DFT (PBEsol) run on scheelite-type SrMoO4 (I41/a) finished: C33 = 104.5 GPa, C44 = 33.76 GPa, Hill-averaged Poisson ratio = 0.298, longitudinal sound velocity vl (polycrystalline) = 4.960 km s⁻¹, transverse sound velocity vt of the polycrystalline aggregate = 2.661 km s⁻¹, elastic-constant Debye temperature TD = 363.6 K [observed: C33 = 104 GPa (tetragonal, single crystal, 298 K), C44 = 35 GPa (tetragonal), Poisson's ratio = 0.301 (Hill average from single-crystal elastic constants, ultrasonic pulse), longitudinal speed of sound = 5.079 km/s (Hill average from single-crystal elastic constants, ultrasonic pulse), transverse speed of sound = 2.712 km/s (Hill average from single-crystal elastic constants, ultrasonic pulse), Debye temperature = 252 K (scheelite, from elastic constants)]
r2SCAN meta-GGA run on vanadium molybdenum carbide VMoC (No. 119) finished: C33 = 233.4 GPa, C44 = 108.6 GPa, direction-averaged Drude plasma frequency = 3.773 eV, in-plane Drude plasma frequency = 4.382 eV, orientation-averaged ρλ product = 11.33 10⁻¹⁶ Ω m², resistivity–mean free path product in the basal plane = 8.483 10⁻¹⁶ Ω m²
DFT (PBEsol) run on CsLaS2 (R-3m) finished: C33 = 68.33 GPa, C44 = 21.37 GPa, Hill-averaged Poisson ratio = 0.271, longitudinal sound velocity vl (polycrystalline) = 3.974 km s⁻¹, transverse sound velocity vt of the polycrystalline aggregate = 2.227 km s⁻¹, elastic-constant Debye temperature TD = 233.7 K
DFT (PBEsol) run on aluminum indium nitride Al2InN3 (No. 164) finished: C33 = 530.5 GPa, C44 = 137.8 GPa, Hill-averaged Poisson ratio = 0.225, longitudinal sound velocity vl (polycrystalline) = 8.498 km s⁻¹, transverse sound velocity vt of the polycrystalline aggregate = 5.062 km s⁻¹, elastic-constant Debye temperature TD = 782.3 K
DFT (PBEsol) run on cobalt zirconium silicide Co2ZrSi2 (No. 139) finished: C33 = 347.2 GPa, C44 = 123.5 GPa, Hill-averaged Poisson ratio = 0.254, longitudinal sound velocity vl (polycrystalline) = 7.302 km s⁻¹, transverse sound velocity vt of the polycrystalline aggregate = 4.193 km s⁻¹, elastic-constant Debye temperature TD = 587.5 K
DFT (PBEsol) run on NbWAlC (P63mc) finished: C33 = 340.1 GPa, C44 = 158.7 GPa, Hill-averaged Poisson ratio = 0.236, longitudinal sound velocity vl (polycrystalline) = 6.300 km s⁻¹, transverse sound velocity vt of the polycrystalline aggregate = 3.703 km s⁻¹, elastic-constant Debye temperature TD = 511.2 K
DFT (PBEsol) run on YAlN2 (P3m1), +2% biaxial strain in the (0001) plane finished: C33 = 171.0 GPa, C44 = 48.90 GPa, energy difference ΔE with respect to the unstrained lattice = 5.448 meV atom⁻¹, mean biaxial stress (tension positive) = 3.035 GPa, Hill-averaged Poisson ratio = 0.348, longitudinal sound velocity vl (polycrystalline) = 6.720 km s⁻¹
r2SCAN meta-GGA run on ruthenium zirconium nitride RuZr3N4 (No. 139) finished: C33 = 577.8 GPa, C44 = 83.74 GPa, Hill-averaged Poisson ratio = 0.313, longitudinal sound velocity vl (polycrystalline) = 7.357 km s⁻¹, transverse sound velocity vt of the polycrystalline aggregate = 3.835 km s⁻¹, elastic-constant Debye temperature TD = 564.6 K
LDA+U run on wurtzite ZnS finished: C33 = 168.2 GPa, C44 = 32.02 GPa, Hill-averaged Poisson ratio = 0.307, longitudinal sound velocity vl (polycrystalline) = 5.525 km s⁻¹, transverse sound velocity vt of the polycrystalline aggregate = 2.913 km s⁻¹, elastic-constant Debye temperature TD = 371.3 K [observed: C33 = 140.8 GPa, C44 = 29 GPa (single crystal, ultrasonic), Poisson's ratio = 0.31 (single crystal); ZnS (sphalerite, F-43m): longitudinal speed of sound = 5.38 km/s (isotropic polycrystalline average), transverse speed of sound = 2.56 km/s (mean value for mineral); ZnS (zincblende, F-43m): Debye temperature = 315 K]
DFT (PBEsol) run on CuAu-ordered GaP0.5As0.5, ε_biax = +1.5% in the (001) plane finished: C33 = 110.8 GPa, C44 = 60.06 GPa, energy difference ΔE with respect to the unstrained lattice = 3.290 meV atom⁻¹, mean biaxial stress (tension positive) = 1.806 GPa, Hill-averaged Poisson ratio = 0.232, longitudinal sound velocity vl (polycrystalline) = 5.348 km s⁻¹
r2SCAN meta-GGA run on NbMoCo6 intermetallic (No. 187) finished: C33 = 524.2 GPa, C44 = 124.4 GPa, Hill-averaged Poisson ratio = 0.283, longitudinal sound velocity vl (polycrystalline) = 6.858 km s⁻¹, transverse sound velocity vt of the polycrystalline aggregate = 3.775 km s⁻¹, elastic-constant Debye temperature TD = 556.5 K
DFT (PBEsol) run on hafnium vanadium molybdenum carbide HfVMoC2 (No. 160) finished: C33 = 454.7 GPa, C44 = 119.3 GPa, direction-averaged Drude plasma frequency = 3.849 eV, in-plane Drude plasma frequency = 3.915 eV, intraband plasma energy for polarisation parallel to the c axis = 3.712 eV, orientation-averaged ρλ product = 16.89 10⁻¹⁶ Ω m²
DFT (PBEsol) run on RbO3I (No. 160) finished: C33 = 41.91 GPa, C44 = 18.51 GPa, Hill-averaged Poisson ratio = 0.229, longitudinal sound velocity vl (polycrystalline) = 3.275 km s⁻¹, transverse sound velocity vt of the polycrystalline aggregate = 1.941 km s⁻¹, elastic-constant Debye temperature TD = 244.9 K
DFT (PBE) run on AlB2N3 (I-4m2) finished: C33 = 585.4 GPa, C44 = 243.8 GPa, Hill-averaged Poisson ratio = 0.188, calculated Vickers hardness (empirical relation) = 33.76 GPa, longitudinal sound velocity vl (polycrystalline) = 13.10 km s⁻¹, transverse sound velocity vt of the polycrystalline aggregate = 8.119 km s⁻¹
rev-vdW-DF2 run on BAs (P-6m2) finished: C33 = 22.80 GPa, C44 = 5.27 GPa, Hill-averaged Poisson ratio = 0.233 [observed: BAs (cubic, F-43m): Poisson's ratio = 0.22]
DFT (PBEsol) run on O3-NaRhO2 finished: C33 = 163.1 GPa, C44 = 57.85 GPa, Hill-averaged Poisson ratio = 0.271, longitudinal sound velocity vl (polycrystalline) = 6.057 km s⁻¹, transverse sound velocity vt of the polycrystalline aggregate = 3.397 km s⁻¹, elastic-constant Debye temperature TD = 509.7 K
DFT (PBEsol) run on BAl3As4 (R3m) finished: C33 = 177.4 GPa, C44 = 38.30 GPa, Hill-averaged Poisson ratio = 0.267, calculated Vickers hardness (empirical relation) = 6.592 GPa, longitudinal sound velocity vl (polycrystalline) = 5.907 km s⁻¹, transverse sound velocity vt of the polycrystalline aggregate = 3.330 km s⁻¹
r2SCAN meta-GGA run on Ta3Ru2W intermetallic (No. 123) finished: C33 = 433.5 GPa, C44 = 97.78 GPa, direction-averaged Drude plasma frequency = 3.878 eV, in-plane Drude plasma frequency = 4.296 eV, intraband plasma energy for polarisation parallel to the c axis = 2.865 eV, orientation-averaged ρλ product = 14.03 10⁻¹⁶ Ω m²
r2SCAN meta-GGA run on HfTiC2 (I41/amd) finished: C33 = 512.6 GPa, C44 = 180.2 GPa, Hill-averaged Poisson ratio = 0.201, longitudinal sound velocity vl (polycrystalline) = 7.374 km s⁻¹, transverse sound velocity vt of the polycrystalline aggregate = 4.511 km s⁻¹, elastic-constant Debye temperature TD = 659.3 K
DFT (PBEsol) run on NaYS2 (R-3m) finished: C33 = 69.13 GPa, C44 = 26.95 GPa, Hill-averaged Poisson ratio = 0.232, longitudinal sound velocity vl (polycrystalline) = 5.259 km s⁻¹, transverse sound velocity vt of the polycrystalline aggregate = 3.107 km s⁻¹, elastic-constant Debye temperature TD = 365.4 K
DFT (PBEsol) run on hafnium tantalum niobium carbide HfTaNb2C4 (No. 119) finished: C33 = 712.0 GPa, C44 = 182.6 GPa, Hill-averaged Poisson ratio = 0.209, longitudinal sound velocity vl (polycrystalline) = 7.448 km s⁻¹, transverse sound velocity vt of the polycrystalline aggregate = 4.519 km s⁻¹, elastic-constant Debye temperature TD = 663.3 K
DFT (PBEsol) run on titanium zirconium nitride TiZr2N3 (No. 139) finished: C33 = 549.5 GPa, C44 = 130.3 GPa, Hill-averaged Poisson ratio = 0.243, longitudinal sound velocity vl (polycrystalline) = 8.478 km s⁻¹, transverse sound velocity vt of the polycrystalline aggregate = 4.939 km s⁻¹, elastic-constant Debye temperature TD = 731.1 K
DFT (PBEsol) run on AgCuAl3 (P3m1) finished: C33 = 186.0 GPa, C44 = 28.33 GPa, direction-averaged Drude plasma frequency = 6.005 eV, in-plane Drude plasma frequency = 6.173 eV, intraband plasma energy for polarisation parallel to the c axis = 5.655 eV, orientation-averaged ρλ product = 12.94 10⁻¹⁶ Ω m²
DFT (PBEsol) run on potassium rhodium oxide KRhO2 (No. 166) finished: C33 = 181.4 GPa, C44 = 60.71 GPa, Hill-averaged Poisson ratio = 0.262, longitudinal sound velocity vl (polycrystalline) = 6.231 km s⁻¹, transverse sound velocity vt of the polycrystalline aggregate = 3.536 km s⁻¹, elastic-constant Debye temperature TD = 506.5 K